Calculated properties

crystal  space group  theory  result  measured
Rb2CoS2  Ibam, orthorhombic  r²SCAN+rVV10  energy separation to the next valence band of the same spin 0.04 eV  -
Y3MgAu4  R-3m, rhombohedral  r2SCAN  formation energy per atom -0.86 eV per atom  -
beta-strontium orthosilicate  -  r2SCAN  G 49.8 GPa; E-modulus 126 GPa; transverse contraction ratio 0.27; ρ 4.54 g/cm^3; bulk modulus (K) 91.0 GPa; universal anisotropy 0.28  Sr2SiO4 (orthorhombic, Pnma): density = 4.5 g/cm³ (298 K)
Ni4Cu  Immm, orthorhombic  r2SCAN  formation energy per atom 0.04 eV per atom  -
Mg5Rh4In  P4/mmm  r2SCAN  first-neighbor distance r(Mg–Rh) 2.64 Å; first-neighbor distance r(Mg–In) 3.10 Å  -
Rb2TeBr4F2  C2/m, monoclinic  HSE06  calculated band gap 2.92 eV  -
MgAu8Al2  C2/m, monoclinic  r2SCAN  DOS at E_F with SOC 0.22 per eV per atom  -
La2Ni15Rh2  R-3m, rhombohedral  r2SCAN  volume magnetization μ_0M 0.45 T; spin polarization of the density of states at the Fermi level -64 %  -
AgRhS2  P21/m  r2SCAN  m_e* (⊥ ab) 0.28 m0; electron effective mass m_e* along the b direction 0.33 m0; a-axis electron effective mass 0.37 m0  -
AmOS  Cmce, orthorhombic  r2SCAN  electron effective mass 19.00 m0  -
Rh2S3 (rhodium sesquisulfide)  R-3, rhombohedral  HSE06  calculated band gap 0.73 eV  Rh2S3 (Pbcn): band gap = 0.8 eV (300 K, thermal activation)
Rb4VSe4  P42/nmc, tetragonal  HSE06  calculated E_g (direct) 1.91 eV  -